Calculated properties

CsCl-type PtAl (under biaxial strain of -0.75% in the (001) plane) was studied in MEAM (force field), where its min. optical phonon freq. at Γ (imag. as negative) equals 353.9 cm^-1. Within EAM (force field), FeCoPtPd (Pmmm, orthorhombic) is found to have a min. optical phonon freq. at Γ (imag. as negative) of 118.3 cm^-1. SiSn (Fm3̄m, cubic) (under biaxial strain of +0.75% in the (001) plane) was studied in GGA-PBE, where its min. optical phonon freq. at Γ (imag. as negative) equals 169.7 cm^-1. Within SevenNet-0 (machine-learned potential), Sr₆CN₂Te (P4/mmm, tetragonal) is found to have a min. optical phonon freq. at Γ (imag. as negative) of -169.1 cm^-1. GaAlSe3 (Pmn21) was studied in GGA-PBEsol, where its min. optical phonon freq. at Γ (imag. as negative) equals -52.95 cm^-1. Within GGA-PBEsol, InBiNi2O6 (R3) is found to have a min. optical phonon freq. at Γ (imag. as negative) of 113.7 cm^-1. hexagonal CsMgCl3 (P63/mmc) (-3% biaxial strain in the (0001) plane) was studied in GGA-PBE, where its min. optical phonon freq. at Γ (imag. as negative) equals 33.31 cm^-1. InBAsP (Pmn2₁, orthorhombic) was studied in GGA-PBEsol, where its min. optical phonon freq. at Γ (imag. as negative) equals 49.87 cm^-1. LaLuO3 (P3m1) (+1.6% biaxial strain in the (0001) plane) was studied in GGA-PBEsol, where its min. optical phonon freq. at Γ (imag. as negative) equals 99.21 cm^-1. NaLiSiH₆ (F4̄3m, cubic) was studied in r²SCAN, where its min. optical phonon freq. at Γ (imag. as negative) equals 44.74 cm^-1. SiC (Pmma) was studied in PET-OMAD-S (machine-learned potential) (remark: doubtful: it relaxed to a cell whose proportions differ from the given one's by over 8%), where its min. optical phonon freq. at Γ (imag. as negative) equals 188.4 cm^-1. Within GGA-PBE, GeSb₂Se₂Te₂ (R3̄m, rhombohedral) is found to have a min. optical phonon freq. at Γ (imag. as negative) of -86.52 cm^-1. SnZnSeTe (P3m1) was studied in GGA-PBEsol, where its min. optical phonon freq. at Γ (imag. as negative) equals 22.06 cm^-1. A sheet of indium(II) selenide was studied in r²SCAN, where its min. optical phonon freq. at Γ (imag. as negative) equals 35.67 cm^-1. Within GFN1-xTB (tight binding), WZ indium monophosphide (under 1.5 GPa pressure) is found to have a min. optical phonon freq. at Γ (imag. as negative) of 43.18 cm^-1. VF2 (P42/mnm) was studied in PBE+U, where its min. optical phonon freq. at Γ (imag. as negative) equals 20.03 cm^-1. Within Stillinger-Weber (force field), Zn3SeTe2 (P3m1) is found to have a min. optical phonon freq. at Γ (imag. as negative) of 32.82 cm^-1. ZrTaGe₂ (Pmmm, orthorhombic) was studied in GGA-PBE, where its min. optical phonon freq. at Γ (imag. as negative) equals 19.16 cm^-1. Co₄GeSi₃ (R3, rhombohedral) (uniaxial ε_[0001] = +1.5%, ε⊥ = 0) was studied in GGA-PBEsol, where its min. optical phonon freq. at Γ (imag. as negative) equals 177.6 cm^-1. Within DFT-LDA, a sheet of InGaSe₂ (+2% uniaxial strain along the shortest lattice vector) is found to have a min. optical phonon freq. at Γ (imag. as negative) of 43.88 cm^-1. arsenic (Cmce, orthorhombic) was studied in vdW-DF-cx, where its min. optical phonon freq. at Γ (imag. as negative) equals 38.24 cm^-1. Al₂AsSb (R3m, rhombohedral) was studied in GGA-PBE, where its min. optical phonon freq. at Γ (imag. as negative) equals 61.80 cm^-1. Within GGA-PBEsol, a sheet of HfSTe (+1% in-plane biaxial strain) is found to have a min. optical phonon freq. at Γ (imag. as negative) of 87.84 cm^-1. copper thiogallate (P4/mmm, tetragonal) (uniaxial ε_[001] = -2.4%, ε⊥ = 0) was studied in PBE+D3(BJ), where its min. optical phonon freq. at Γ (imag. as negative) equals 59.96 cm^-1. Within PET-MAD-S 1.6 (machine-learned potential), AgInB4C4 (P2/m) is found to have a min. optical phonon freq. at Γ (imag. as negative) of 20.96 cm^-1. HfW3Se8 (P1) was studied in MACE-MPA-0 (machine-learned potential), where its min. optical phonon freq. at Γ (imag. as negative) equals 58.15 cm^-1. Within GFN1-xTB (tight binding), Si₃Ge₂Sn (Imm2, orthorhombic) is found to have a min. optical phonon freq. at Γ (imag. as negative) of 42.15 cm^-1. Experiment gives SbI3 (R-3) an electronic permittivity of 5.3 (in the basal plane), a refractive index of 2.78 (at 589 nm, 298 K) and a size of the birefringence of 0.46 (single crystal, at 700 nm, 295 K, uniaxial negative). Within PBE+D3(BJ), rhombohedral antimony(III) iodide is found to have a min. optical phonon freq. at Γ (imag. as negative) of 36.08 cm^-1, a relative permittivity εr (electronic contribution, averaged over directions) of 7.599, a n∞ (orientational average) of 2.757 and a birefringence Δn (ne − no) of -0.337. Ca₃SeTe₂ (P6̄m2, hexagonal) was studied in GGA-PBEsol, where its min. optical phonon freq. at Γ (imag. as negative) equals 59.95 cm^-1. Within r²SCAN, LiPdGa₂ (Fm3̄m, cubic) (under biaxial strain of +2.4% in the (001) plane) is found to have a min. optical phonon freq. at Γ (imag. as negative) of 136.1 cm^-1. Within Stillinger-Weber (force field), Cd₃HgZn₂S₆ (P3m1, trigonal) is found to have a min. optical phonon freq. at Γ (imag. as negative) of 38.18 cm^-1. Co₃NiGeSi₃ (Pm, monoclinic) was studied in PET-OMat-S (machine-learned potential), where its min. optical phonon freq. at Γ (imag. as negative) equals 142.0 cm^-1.